formula, space group, case, method, remark, conduction-band effective mass [mₑ], experiment
WO₃, Pm3̄m, pressurized to 20 GPa, MS-B86bl, doubtful, 0.24, "WO3 (P21/c) at ambient pressure: electron mass 0.9 m_e (298 K, approximate value)"
InGaP2, P3m1, -, hybrid DFT (HSE06), -, 0.19, "InGaP2 (alloy, F-43m): electron mass 0.092 m_e (film, optically detected cyclotron resonance)"
K₂ZrTiO₆, Cm, uniaxially strained by +0.8% along [100], r2SCAN+rVV10, -, 1.64, -
S₇O₆F₃₀, R3̄, -, r2SCAN+rVV10, -, 2.28, -
Ba3As2O8, R-3m, -, DFT (PBEsol), -, 0.42, -
LiBC₄N₄, P4̄3m, -, WC, -, 3.40, -
YZrTaO₆, P3̄1c, -, DFT (PBEsol), -, 1.17, -
C26H12Se8, P-1, -, HSE06+D3(BJ), -, 3.03, -
CaIn2Te4, I422, -1.5% biaxial strain in the (001) plane, revTPSS, -, 0.23, -
SbCl₅, P2₁/c, pressurized to 3 GPa, vdW-DF3-opt2, -, 0.72, -
C₃₂H₂₂CuN₈O₄S₄, P1, -, r2SCAN+D3(BJ), -, 2.99, -
Pd₃V₂S₈, P3̄m1, -, HSE06+D3(BJ), -, 0.83, -